Simulation summary

Task: estimate the DFT-HSE06 result for ordered Na₀.₅Li₀.₅NbO₂ in P3̄m1, #164.
Answer: calculated least direct gap 2.41 eV and calculated band gap with spin-orbit coupling 2.34 eV

Q: What does DFT-r2SCAN give for Tl₂Sb₂OF₁₀ in P2/c, #13?
A: The calculated least direct gap is 4.65 eV and the calculated band gap with spin-orbit coupling is 4.57 eV.

Q: What does DFT-HSE06 give for Ba2Cr2Ti4O13 in C2/m?
A: The calculated least direct gap is 3.66 eV.

Task: estimate the DFT-HSE06 result for YHfCoAs₂ in P6₃mc, #186.
Answer: calculated least direct gap 0.28 eV, calculated band gap with spin-orbit coupling 0.24 eV and calculated least direct gap with spin-orbit coupling 0.28 eV

Task: estimate the r²SCAN+rVV10 result for K₄PtAs₂ in R3̄m, #166.
Answer: calculated least direct gap 0.46 eV and calculated band gap with spin-orbit coupling 0.21 eV

Task: estimate the DFT-r2SCAN result for TlLa(CO₃)₂ in C2/c, #15.
Answer: calculated least direct gap 4.88 eV and calculated band gap with spin-orbit coupling 4.60 eV

Q: What does DFT-HSE06 give for MgCrO4·11H2O in P-1?
A: The calculated least direct gap is 4.65 eV and the calculated band gap with spin-orbit coupling is 4.65 eV.

Q: What does DFT-HSE06 give for spinel ZnCo₂O₄?
A: The calculated least direct gap is 4.04 eV and the calculated band gap with spin-orbit coupling is 3.95 eV.
As measured, ZnCo2O4 (Fd-3m) has a band gap of 1.3 eV (film, x-ray photoemission and absorption with optical spectroscopy). As measured, ZnCo2O4 (Fd-3m) has an optical gap of 2.26 eV (film, optical transmission).